Computed values

formula  symmetry  functional  atomic volume [Å³/atom]  observed
tetragonal CrPdGeO<sub>6</sub>  P4<sub>2</sub>nm  r2SCAN  10  -
ZrPdSn  F-43m  r2SCAN  21  volume 21.05 Å³/atom (diffraction)
tetragonal In<sub>3</sub>Ti<sub>2</sub>Mg  P4/mmm  r2SCAN  20  -
LaNiSi  P-6m2  r2SCAN  21  -
triclinic Sc<sub>6</sub>CoI<sub>10</sub>  P-1  r²SCAN+rVV10  32  -
L21 MnNi<sub>2</sub>Ge  -  r2SCAN  12  -
monoclinic VTl<sub>2</sub>F<sub>6</sub>  C2/m  r²SCAN+U  16  -
InGa7  I4/mmm  r2SCAN  19  -
C10H10N2O6  P21/c  r²SCAN+rVV10  9  volume 10.02 Å³/atom (293 K, diffraction)
Ca4CoSn8  Pmm2  r2SCAN  26  -
hexagonal Al<sub>3</sub>CoHf<sub>3</sub>Si<sub>2</sub>  P-62m  r2SCAN  16  -
Li5Hg4Pb  P4/mmm  r2SCAN  19  -
orthorhombic Al<sub>3</sub>Cu<sub>2</sub>NiHf<sub>2</sub>Y  Amm2  r2SCAN  17  -
monoclinic C<sub>6</sub>H<sub>4</sub>Cl<sub>2</sub>CuN<sub>2</sub>  P2<sub>1</sub>/c  r²SCAN+rVV10  13  volume 13.65 Å³/atom (298 K, diffraction)
La3Th2UN6  C2/m  r2SCAN  17  -
cubic InPt<sub>6</sub>Y<sub>12</sub>  Im-3  r2SCAN  26  -
monoclinic Y<sub>2</sub>CaSe<sub>4</sub>  P2/m  r²SCAN+rVV10  28  -
monoclinic Mo<sub>2</sub>NpLiO<sub>8</sub>  C2  r2SCAN  13  -
YSc5Ga3  P63/mcm  r2SCAN  21  -
SrCaCe2As4  P2/m  r²SCAN+rVV10  27  -
tetragonal PdKPSe<sub>4</sub>  I4/mcm  r²SCAN+rVV10  30  -
orthorhombic CuErPbSe<sub>3</sub>  Pnma  r2SCAN  24  -
rhombohedral elemental manganese  R3c  r2SCAN  14  Mn (I-43m): volume 12.21 Å³/atom (298 K, diffraction)
MgMnF6  P-31c  r²SCAN+U  11  -
TlSrPSe4  P21/m  r²SCAN+rVV10  28  -
SrCa2SnH2  Cmcm  r2SCAN  24  -
Ca2ZnIrO6  C2/m  r2SCAN  12  -
tetragonal Ga<sub>6</sub>CoLa  P4/mmm  r2SCAN  18  -
hexagonal AlZrCu<sub>2</sub>  P6<sub>3</sub>/mmc  r2SCAN  15  -
monoclinic TmSbO<sub>4</sub>  P2<sub>1</sub>/c  r2SCAN  12  -
cubic SnHf  P2<sub>1</sub>3  r2SCAN  22  volume 21.88 Å³/atom (diffraction)
tetragonal MgScY  I4mm  r2SCAN  27  -